crystal; symmetry; case; method; remark; result; expt.
Na2CoGaO4; C2/m; +1.6% uniaxial strain along [010]; PET-OMat-S+D3(BJ) (machine-learned potential); without LO-TO splitting; maximum zone-center phonon frequency (no LO-TO splitting) 558 cm^-1; -
trigonal AlGe2SbTe5; P3m1; at 1 GPa; rev-vdW-DF2; -; average volume per atom 27.8 Å³ per atom; -
orthorhombic CoFe3Ni5Pd3; Pmm2; -; optB86b-vdW; -; net spin moment 1.20 μ_B/atom; -
Ge3Si3N8; P-6; -1.5% biaxial strain in the (0001) plane; AM05; -; conduction-band effective mass 0.39 m₀; -
zinc-blende ZnS; -; +0.8% biaxial strain in the (001) plane; PBEsol; -; average volume per atom 19.4 Å³ per atom; unstrained ZnS (F-43m): volume 19.84 Å³/atom (diffraction)
hexagonal lead selenide (PbSe); P63/mmc; -; PBEsol; -; lowest optical-branch frequency at the BZ center (negative for an imaginary mode) 35.24 cm^-1; -
orthorhombic As2Ga4NP; Pmm2; -; PBE+D3(BJ); doubtful; mean density of states in a window of roughly ±0.2 eV centred on EF 0.196 states/eV per atom; -
cubic perovskite BaRuO3; Pm-3m; at 4 GPa; PBEsol; -; average volume per atom 12.3 Å³ per atom; BaRuO3 (R-3m) at ambient pressure: volume 13.78 Å³/atom (diffraction)
rhombohedral Cu2NbO6Ta; R3; on the lattice of Na2TaNbO6; PBE+U; -; calculated band gap 1.74 eV; -
orthorhombic Na4SSe; Amm2; -; PBE; -; conduction-band effective mass 0.20 m₀; -
tetragonal F2NbTe; P4/mmm; +1.2% biaxial strain in the (001) plane; PBEsol; -; average volume per atom 22.5 Å³ per atom; -
trigonal AlGa2InO6; P-3m1; -; PBE; -; E_f -1.96 eV atom⁻¹; -
cubic perovskite BaFeO3; -; spins ferromagnetic; PBE; -; net spin moment 0.74 μ_B/atom; BaFeO3 (cubic perovskite, Pm-3m): saturation moment per atom 0.7 μB (powder, in a saturating field, magnetisation)
Co3V2Si4; P-3m1; -; MACE-MPA-0 (machine-learned potential); -; average volume per atom 13.4 Å³ per atom; -
monoclinic GeSi7Sn4; Cm; +1% uniaxial strain along [010]; PBEsol; -; average volume per atom 24.8 Å³ per atom; -
Al4SbP3; P-43m; +2% uniaxial strain along [001]; r2SCAN; -; "total energy per atom referenced to zero strain 2.402 meV per atom; axial stress under uniaxial loading (tensile positive) 1.749 GPa"; -
cubic CrGeNbO6Sr; F-43m; -; r2SCAN; -; maximum site-projected spin moment 2.740 μ_B; -
orthorhombic BiLu2Mn2O7; Cmc21; -; PBE+U; -; "a 20.17 Å; cell length b 5.665 Å; lattice parameter c 5.581 Å"; -
CdI2-type iridium ditelluride; -; -; PBE+D3(BJ); -; lowest optical-branch frequency at the BZ center (negative for an imaginary mode) 122.2 cm^-1; -
orthorhombic InNa3O2; Pmmm; -; MACE-MPA-0 (machine-learned potential); -; bulk elastic modulus 35 GPa; -
rhombohedral Al2BaO6Ti; R32; -; PBE; -; E_f -2.66 eV atom⁻¹; -
NaMnH3; Pm-3m; -; r2SCAN; "not the ground state; doubtful"; hole effective mass (harmonic mean over directions) 1.109 m₀; -
orthorhombic O4TiV; Cmmm; -1.2% biaxial strain in the (100) plane; PBEsol; -; net spin moment 0.17 μ_B/atom; -
LaZn; Pm-3m; -; PBE+rVV10L; -; calculated band gap 0.00 eV; band gap 0 eV (B2, a metal, no gap)